[DFT-PBE] WC-type MoN, (11-20) facet, 7.2 Å slab: E_surf = 1.9 J/m^2
[DFT-r2SCAN] ordered ScIn0.5Ga0.5O3 in R3, no. 146, V_Sc⁰ (site 1 of 2), 40-atom cell, μi = μi(pure element): defect formation energy = 14.1 eV
[DFT-PBEsol] Li2RhGa in F-43m, (110) surface, 4.2 Å film: E_surf = 1.0 J/m^2
[r2SCAN+D3(BJ)] CuBiSCl2 in Cmcm, no. 63, (100) facet, 4.0 Å slab (remark: doubtful: it includes the strain energy of another functional's geometry): E_surf = 0.3 J/m^2
[HSE06@PBE] cubic AlN in F-43m, no. 216, (110) facet, 18.5 Å slab: conduction band minimum below the vacuum level = 2.4 eV [observed: AlN (phase not stated): electron affinity 1.9 eV (clean surface, approximate)]
[DFT-PBEsol] Na2AgIn3S6 (sodium silver indium sulfide) in C2/m, no. 12: theoretical Eg = 0.8 eV
[DFT-PBE] Na2Li4InSb (sodium lithium indium antimonide) in R-3m, no. 166 (remark: doubtful: it includes the strain energy of another functional's geometry): formation energy = -0.4 eV atom⁻¹
[DFT-PBEsol] WZrSi2 (tungsten zirconium silicide) in Pmc2_1, no. 26 (remark: doubtful: it relaxed to a cell whose proportions differ from the given one's by over 8%): mean atomic volume = 16 Å³/atom
[PBEsol+D3(BJ)] CdZn2S2Se in I-4m2, no. 119, (100) facet, 9.9 Å slab: theoretical Eg = 1.7 eV
[DFT (LDA)] TaNbC2 in R-3m, (11-20) surface, 4.7 Å film: average nearest-neighbor distance = 2.149 Å, vertical distance between the film's topmost and bottommost nuclei = 3.124 Å, shortest interatomic contact = 2.096 Å
[DFT-HSE06] GaPO4 in I-4, no. 82: theoretical lowest direct bandgap = 7.024 eV [observed: GaPO4 (P3121): band gap 7.1 eV]
[PET-MAD-S 1.6 (machine-learned potential)] WNbSi4 in I41/amd, (001) surface, 12.0 Å film: E_surf = 2.1 J/m^2
[PBE+D3(BJ)] γ-GaSe in R3m, neutral Ga vacancy (site 2 of 2), 28-atom cell, Se-rich: defect formation energy = 1.8 eV
[WC] β-Ti3Au in Pm-3n, no. 223, Ag_Au, 1 out of 8 (remark: doubtful: it includes the strain energy of another functional's geometry): substitution energy = 1.5 eV
[DFT-PBEsol] HfTaNbC3 (hafnium tantalum niobium carbide) in Imm2, no. 44, N_C (site 2 of 3), dopant: N, 6.67%: mean density of states in a window of roughly ±0.4 eV centred on EF = 0.285 states/eV per atom
[rVV10] NaGeN in P6_3mc, no. 186, (11-20) facet, 9.3 Å slab: ionisation energy = 3.3 eV
[DFT-PBEsol] AgCuGa2O4 (silver copper gallium oxide) in P-6m2, no. 187: formation energy = -1.4 eV atom⁻¹
[PBE+D3(BJ)] SnSSe in P3m1, no. 156, two-dimensional crystal, 2L: cleavage energy Ecl = 0.3 J/m^2
[DFT-PBEsol] Sr2OS in R-3m, no. 166, (11-20) facet, 7.8 Å slab: conduction band minimum below the vacuum level = 1.9 eV
[DFT-HSE06] ordered Al1.75In0.25NP in Cm, no. 8 (remark: doubtful: it includes the strain energy of another functional's geometry): mixing enthalpy with respect to Pmc21 In2NP and Pmc21 Al2NP = 40.02 meV per atom
[DFT-HSE06] SnSe2 (tin selenide) in P6_222, no. 180, (10-11) facet, 10.1 Å slab (remark: doubtful: the cells may differ in a second way, such as a distortion that only some of them made, so their differences needn't come from the stated change): theoretical Eg = 1.2 eV [observed: bulk SnSe2 (P-3m1): band gap 1.03 eV]
[PBE0] Zn2HfGeO6 in R3: theoretical Eg = 5.4 eV
[DFT-PBE] Cs2LiLuCl6 in Fm-3m, Bi substituting for Lu, 1 in 4: lattice constant a = 10.60 Å, doped-site bond distance d_avg, averaged over the 6 nearest neighbours = 2.724 Å, per-atom volume change ΔV/V0 = 1.413 %
[DFT-r2SCAN] Th2GaH4 in I4/mcm, Sn substituting for Ga, 1 in 6: substitution energy = -0.2 eV